Computed values

Formula, Symmetry, Case, Theory, Volume [Å³/atom], observed
3C-SiC, F-43m, +0.5% biaxial strain in the (001) plane, DFT (PBE), 10.6, unstrained SiC (F-43m): volume = 10.35 Å³/atom (diffraction)
CsCl-type TiRu, -, -, PBE+rVV10L, 14.5, volume = 14.42 Å³/atom (diffraction)
cubic AlP, -, -0.5% biaxial strain parallel to (001), PET-OMat-S (machine-learned potential), 20.8, -
B1 NaH, -, -, PBEsol+D3, 13.3, volume = 14.53 Å³/atom (diffraction)
InAl₂NAs₂, "I-4m2, no. 119", +1% biaxial strain parallel to (001), DFT (r2SCAN), 19.2, -
antifluorite Rb₂S, "Fm-3m, no. 225", at 8 GPa, DFT (PBEsol), 29.1, Rb2S (Fm-3m) at ambient pressure: volume = 37.31 Å³/atom (diffraction)
Ge₂Si, "I4₁/amd, no. 141", +1% biaxial strain parallel to (001), DFT (PBE), 23.0, -
B2 MgAg, Pm-3m, -, DFT (PBE), 18.5, volume = 17.64 Å³/atom (diffraction)
Ti3W3Al2, R32, -, EAM (force field), 17.4, -
Al2BP3, I-4m2, +0.5% uniaxial strain along [100], PET-OMat-S (machine-learned potential), 17.6, -
Zn₂STe, "P3m1, no. 156", +2% biaxial strain parallel to (0001), DFT (PBE), 25.3, -
B4 ZnO, -, -, DFT (r2SCAN), 11.9, "volume = 11.90 Å³/atom (293 K, diffraction)"
epsilon-Ti2N, P42/mnm, +1.2% biaxial strain in the (001) plane, DFT (LDA), 12.1, unstrained Ti2N (P42/mnm): volume = 12.37 Å³/atom (diffraction)
zinc-blende BP, -, -2.4% uniaxial strain parallel to [111], DFT (PBEsol), 11.3, unstrained BP (F-43m): volume = 11.68 Å³/atom (diffraction)
hexagonal WC, P-6m2, -, DFT (PBE), 10.5, volume = 10.32 Å³/atom (diffraction)
LaGa₂, "P6/mmm, no. 191", -, DFT (r2SCAN), 23.9, volume = 23.71 Å³/atom (diffraction)